Measurements on unstrained Ga2O3 (β, C2/m) find a smallest direct gap of 4.9 eV (ARPES).
Q: What does HSE06@PBE give for β-Ga2O3 (C2/m) (+3.38% shear strain between [001] and [010])?
A: The calculated minimum direct energy gap is 4.031 eV.

Task: estimate the PBE+D3(BJ) result for tetragonal FeS (ferrous sulfide) (P4/nmm) ((001) biaxial strain, ε = +0.8%).
Answer: density of electronic states g(E) within roughly 0.2 eV on either side of the Fermi level 0.534 states/eV per atom, average Fermi velocity 3.015 10⁵ m/s, ΔE vs. the undeformed cell 1.153 meV/atom and average in-plane stress (σxx + σyy)/2 (tensile > 0) 1.841 GPa

Task: estimate the PBEsol+D3(BJ) result for GaAl5P3As3 (P3m1).
Answer: mh* (harmonic average over directions) 0.297 m₀

Task: estimate the rev-vdW-DF2 result for trigonal Re4Se3Te5 (P3m1).
Answer: mass density 9.429 g/cm^3, average nearest-neighbor distance 2.618 Å, unit cell dimension a 3.553 Å, c-axis lattice parameter 26.10 Å and average Re-site bond length (6 nearest neighbors) 2.639 Å

As measured, PbWO4 (I41/a) has a volume of 15.04 Å³/atom (290 K, diffraction).
Q: What does DFT-PBEsol give for orthorhombic PbWO4 (Pnna)?
A: The mean atomic volume is 14.0 Å^3/atom.

Task: estimate the PET-MAD-S 1.6 (machine-learned potential) result for orthorhombic Ge2N2O (Cmc21) (+2% biaxial strain parallel to (100), zero out-of-plane strain).
Answer: ΔE vs. the undeformed cell 6.673 meV/atom and average in-plane stress (σxx + σyy)/2 (tensile > 0) 3.963 GPa

Q: What does PW91 give for rhombohedral SnBi2PbO6 (R3) (remark: doubtful: it includes the strain energy of another functional's geometry)?
A: The E_f is -1.20 eV atom⁻¹.

Task: estimate the DFT-PBEsol result for B3 hafnium mononitride ((001) biaxial strain, ε = +1.2%).
Answer: density of electronic states g(E) within roughly 0.2 eV on either side of the Fermi level 0.324 states/eV per atom, average Fermi velocity 7.399 10⁵ m/s, ΔE vs. the undeformed cell 3.710 meV/atom and average in-plane stress (σxx + σyy)/2 (tensile > 0) 3.614 GPa

Task: estimate the MACE-MPA-0 (machine-learned potential) result for orthorhombic InSc2YN4 (Pmmm) ((100) biaxial strain, ε = +2%).
Answer: ΔE vs. the undeformed cell 11.85 meV/atom and average in-plane stress (σxx + σyy)/2 (tensile > 0) 7.210 GPa

Task: estimate the DFT-r2SCAN result for monoclinic Al4AsPSb2 (Pm) (remark: doubtful: it includes the strain energy of another functional's geometry).
Answer: E_f -0.44 eV atom⁻¹

In experiments on unstrained CoCr2O4 (Fd-3m), the volume is 10.34 Å³/atom (diffraction).
Task: estimate the DFT-PBEsol result for spinel CoCr2O4 (Fd-3m) (-0.8% biaxial strain in the (001) plane).
Answer: mean atomic volume 10.2 Å^3/atom

Q: What does SevenNet-l3i5 (machine-learned potential) give for tetragonal NbAg2NaS4 (I-42m)?
A: The arithmetic mean of the Voigt and Reuss shear moduli is 8.62 GPa, the Young's modulus E in the Hill approximation is 23.93 GPa, the elastic stiffness coefficient c11 is 45.00 GPa, the elastic stiffness coefficient c12 is 31.41 GPa, the elastic stiffness coefficient c13 is 31.30 GPa and the elastic stiffness coefficient c33 is 41.02 GPa.

Task: estimate the DFT-PBEsol result for tetragonal Hf2BiKO6 (P4/mmm).
Answer: unit cell dimension a 4.092 Å, c-axis lattice parameter 8.215 Å, mass density 8.465 g/cm^3 and average nearest-neighbor distance 2.207 Å

Q: What does LAK give for tetragonal Cd2STe (P-4m2)?
A: The mean atomic volume is 31.7 Å^3/atom.

Q: What does PET-OMAD-S (machine-learned potential) give for tetragonal NiMgH2 (P4/mmm) ((001) biaxial strain, ε = +3%)?
A: The mean atomic volume is 8.5 Å^3/atom.

Q: What does DFT-PBE give for Sr2HfZrO6 (I4/m)?
A: The wavenumber of the lowest-lying optical phonon at the Brillouin zone centre (negative if imaginary) is -72.77 cm^-1.

Q: What does DFT-PBEsol give for hcp copper ((11-20) biaxial strain, ε = +2%)?
A: The density of electronic states g(E) within roughly 0.2 eV on either side of the Fermi level is 0.326 states/eV per atom, the average Fermi velocity is 9.655 10⁵ m/s and the ΔE vs. the undeformed cell is 5.154 meV/atom.

Task: estimate the DFT-r2SCAN result for TaWRh3Co3 (P-4m2).
Answer: density of electronic states g(E) within roughly 0.2 eV on either side of the Fermi level 0.387 states/eV per atom, electron spin polarization in an energy window around EF -73.69 % and largest local spin magnetic moment μ_spin 1.259 μB

Task: estimate the revPBE result for cubic PtAg3 (Pm-3m).
Answer: mean atomic volume 17.6 Å^3/atom

Task: estimate the DFT-PBE result for orthorhombic AlInScN3 (Imm2) (uniaxial strain ε = -0.5% along [100]).
Answer: mean atomic volume 11.1 Å^3/atom

Q: What does DFT-PBE give for 2H-silver gallate (P63/mmc)?
A: The mass density is 6.952 g/cm^3, the average nearest-neighbor distance is 2.049 Å, the unit cell dimension a is 3.039 Å, the c-axis lattice parameter is 12.52 Å and the average Ag-site bond length (2 nearest neighbors) is 2.116 Å.

Q: What does DFT-PBE give for tetragonal PdCo2Si6 (I4/mmm)?
A: The wavenumber of the lowest-lying optical phonon at the Brillouin zone centre (negative if imaginary) is 117.5 cm^-1.

Task: estimate the DFT-PBE result for trigonal Zn2Hg2S3Se (P3m1) ((11-20) biaxial strain, ε = +1.2%).
Answer: mean atomic volume 24.6 Å^3/atom

Q: What does DFT-r2SCAN give for monoclinic Sc4Y3N7 (Cm)?
A: The unit cell dimension a is 14.45 Å, the b is 3.311 Å, the c-axis lattice parameter is 8.126 Å, the mass density is 5.019 g/cm^3, the average nearest-neighbor distance is 2.278 Å and the angle between the a and c axes of the conventional cell is 112.1 °.